[GGA-PBEsol] rooseveltite (AsBiO4): shear modulus = 42 GPa, Young's modulus = 109 GPa
[r2SCAN meta-GGA] Be12Cu8Sc4Zn3Zr2 (#12): density = 5.40 g/cm³, energy above competing phases = 23 meV/atom, cohesive energy = 4.00 eV/atom, states at Fermi level = 0.31 per eV per atom
[r2SCAN meta-GGA] FNaO4Sr4(310) surface (#87): surface energy = 0.57 J/m2
[r2SCAN meta-GGA] Hg6N8Zr13(0001) surface (#164): surface energy = 0.84 J/m2
[derived from HSE06, and from the study of doping limits (r²SCAN, against HSE06's band edges)] Ge4KLiP6Si2 (#6): span between the two doping limits = 0.02 eV
[r2SCAN meta-GGA] Ca2LiS4Y (#65): volume = 22.1 Å³/atom
[HSE06 hybrid DFT] tetragonal Ru2Si3 (P-4c2): calculated least direct gap = 0.87 eV, calculated band gap with spin-orbit coupling = 0.86 eV [measured: band gap = 0.44 eV (high-temperature, thermal gap), band gap = 0.44 eV (tetragonal, high-temperature phase, above 1200 K, high-temperature resistivity)]
[the study of a defect in DD-RSH-CAM (with r²SCAN's lattice and size correction)] InAlO3 (R3c), interstitial H: interstitial hydrogen's donor level below the conduction-band bottom, by DD-RSH-CAM = 0.24 eV, defect's acceptor level by DD-RSH-CAM, above the valence-band top = 5.32 eV, defect's deepest level by DD-RSH-CAM, from the nearer band edge = 0.24 eV, formation energy of interstitial H⁺ at the valence-band top, from H2 gas, by DD-RSH-CAM = -2.72 eV
[r²SCAN+U] Cr2O5Ti (#2): calculated least direct gap = 2.48 eV
[the study of adsorption in HSE06+D4 (starting from r²SCAN+rVV10's structures)] Ba3Se2SrTe2(01-18) surface (#166): adsorption energy of O by HSE06+D4 = 1.56 eV, adsorption energy of S by HSE06+D4 = 0.13 eV, adsorption energy of O less that of S by HSE06+D4 = 1.43 eV
[HSE06 hybrid DFT] Cd2O4Ti (#227): calculated band gap = 3.93 eV
[r2SCAN meta-GGA] Ba4H6Lu3NaO6 (#167): formation energy = -2.12 eV/atom
[r2SCAN meta-GGA] EuTiO3 (I4/mcm): magnetic moment = 0.00 μB/atom [measured: saturation moment per atom = 1.386 μB (powder, in a saturating field, 1.3 K, saturation magnetisation above 1.4 T)]
[r2SCAN meta-GGA] B3Ba4N6Na(321) surface (#229) (remark: may be polar): surface energy = 0.90 J/m2
[r2SCAN meta-GGA] Cs8F21H3K4La4 (#2): bulk modulus = 27 GPa
[r²SCAN+rVV10] Be3HgTe4(120) surface (#31): ionization potential = 5.37 eV